TM gives the (11-20) surface of Mg2InN (space group R-3m) (8.0 Å film) (remark: doubtful: it includes the strain energy of another functional's geometry) a surface energy γ of 1.29 J/m². r²SCAN gives a substitutional gallium impurity at the tin site (GaSn) (8-fold site) in Ni6Cu4Sn3Bi (space group No. 8) (substitution level 1/9) an electronic DOS in a window of about ±0.4 eV centered on the Fermi energy of 0.512 states/eV per atom. GGA-PBEsol gives Se substituting for W in triclinic CuWO4 (space group P-1) (1 in 4) (remark: not the ground state; doubtful: the moment doesn't fit the electron count, so bands are partly filled on this k-mesh) an electronic DOS in a window of about ±0.4 eV centered on the Fermi energy of 0.275 states/eV per atom, a spin polarisation near the Fermi level of -33.72 %, a M_tot per cell of 3.821 μ_B and a largest local spin magnetic moment μ_spin of 0.600 μ_B. Hartree-Fock predicts that a substitutional vanadium impurity at the tellurium site in paratellurite (TeO2) (substitution level 1/8) has a calculated energy separation between the highest filled and lowest empty states of 11.07 eV. HSE gives SrRuPb2O6 (space group No. 14) an electronic DOS in a window of about ±0.4 eV centered on the Fermi energy of 0.136 states/eV per atom, a spin polarisation near the Fermi level of 93.83 % and a largest local spin magnetic moment μ_spin of 1.579 μ_B. SG4 predicts that Sr2Ga3 (space group No. 43) (remark: doubtful: it includes the strain energy of another functional's geometry) has an E_form of -0.41 eV atom⁻¹. Measurements on AgAlS2 (I-42d) find a band gap of 3.13 eV (single crystal, room-temperature gap). DD-RSH-CAM predicts that AgAlS2 (space group No. 156) has a calculated largest Eg near the Fermi energy of 3.089 eV and a calculated energy separation between the highest filled and lowest empty states of 3.089 eV. r²SCAN predicts that the CrN(11-20) surface (space group No. 194) (6.6 Å thick film) (remark: doubtful) has an electronic DOS in a window of about ±0.2 eV centered on the Fermi energy of 0.440 states/eV per atom, a spin polarisation near the Fermi level of 2.52 % and a largest local spin magnetic moment μ_spin of 2.307 μ_B.